## orthorhombic AuTe2I (Pmma, orthorhombic), ε_biax = +1.2% in the (001) plane
r2SCAN results
longest distance from I to its first shell of neighbours: 4.143 Å
strain normal to the (001) plane: -1.113 %

## V3Sb2Se3 (P-62m)
PBEsol results
net moment: 0.5 μB/atom

## AlBN2 (P-6m2)
HSE06 results
calculated smallest direct gap: 3.493 eV

## bismuth antimonate (Cmmm, #65)
PBEsol results
volume: 14 Å³/atom
measured: BiSbO4 (C2/c): volume = 12.86 Å³/atom (293 K, diffraction)

## HfWC2 (Fd-3m)
TPSS results
remark: doubtful: it includes the strain energy of another functional's geometry
energy relative to the R-3m order: 10.65 meV/atom

## MgZnO2 (P3m1), +1.5% biaxial strain in the (0001) plane, other dimensions held
LDA+U results
energy relative to the unstrained cell: 4.234 meV/atom
mean in-plane stress, positive in tension: 4.811 GPa

## Mg$_{2}$H$_{2}$O$_{3}$, 2D sheet
PET-OMat-S+D3(BJ) (machine-learned potential) results
remark: without LO-TO splitting
top optical phonon: 3855 cm-1

## NiAl$_{5}$ (C2/m, #12), -4.5% uniaxial strain parallel to [100]
PBE results
density of states within about 0.2 eV of the Fermi level: 0.345 states/eV per atom
energy relative to the unstrained cell: 9.585 meV/atom
uniaxial stress, positive in tension: -5.108 GPa

## Fe$_{9}$PtPd$_{2}$ (Cmmm, #65), under +3.6% shear between [100] and [010]
PBEsol results
density of states within about 0.4 eV of the Fermi level: 1.121 states/eV per atom
spin polarisation near the Fermi level: -45.46 %
largest spin moment on one atom: 2.656 μB
energy relative to the unstrained cell: 0.944 meV/atom
shear stress: 0.567 GPa

## MgCuZn4O6 (P3m1), +3% biaxial strain in the (0001) plane
PBE results
largest spin moment on one atom: 0.333 μB
energy relative to the unstrained cell: 12.72 meV/atom
mean in-plane stress, positive in tension: 5.232 GPa

## ZrMo$_{5}$N$_{6}$ (C2/m, #12), biaxially strained by +1% in the (010) plane
PBEsol results
calculated band gap: 0.0 eV

## NaCrSe2 (R-3m), +0.75% uniaxial strain along [1-100]
LDA results
net moment: 0.8 μB/atom
measured: unstrained NaCrSe2 (R-3m): saturation moment per atom = 0.75 μB (single crystal, in a saturating field, 2 K, SQUID magnetometry)